Benchmark for 2H β-GaSe

Lattice constant c: calculated: PBE+D3(BJ) 15.96 Å; HSE06+D3 16.38 Å; rVV10 16.2 Å; r²SCAN+D3(BJ) 16.06 Å; rev-vdW-DF2 16.1 Å; r²SCAN+rVV10 16.18 Å | experiment: 16.02 Å (β (GaS type), β assignment uncertain)
Band gap: calculated: PBE+rVV10L 0.77 eV; DFT (r2SCAN) 1.35 eV; HSE06+D3 1.76 eV; hybrid DFT (HSE06) 1.75 eV; DFT (PBEsol) 0.73 eV; PBE+D3(BJ)+SOC 0.85 eV; GW (G₀W₀@PBE) 1.79 eV; PBE+D3 0.79 eV; DFT (PBE) 0.81 eV; GW (G₀W₀@r²SCAN) 2.21 eV; DFT-LDA 0.73 eV; GW (G₀W₀@HSE06) 2.31 eV; SCAN0 2.79 eV; evGW@r²SCAN 2.26 eV | experiment: 2.01 eV (295 K, photoluminescence peak); 2.0 eV
Electronic dielectric constant: calculated: r²SCAN with independent particles and HSE06's gap 7.45; r²SCAN+rVV10 and r²SCAN 6.79; r²SCAN+rVV10 with independent particles and HSE06's gap 7.2; r²SCAN with independent particles and vdW-DF-cx's gap 8.67; hybrid DFT (HSE06) 6.6; r²SCAN and r²SCAN+rVV10 6.78; DFT (r2SCAN) 6.79; r²SCAN+rVV10 shifted to the HSE06 gap 7.12 | experiment: 7.44 (hexagonal, in the basal plane); 5.76 (hexagonal, along c)